Calculated properties

crystal & symmetry & functional & remark & volume [Å³/atom] & measured \\
\hline
ZrCl4 & P2/c & PBE+D3(BJ) & doubtful & 27.6 & volume 27.82 Å³/atom (diffraction) \\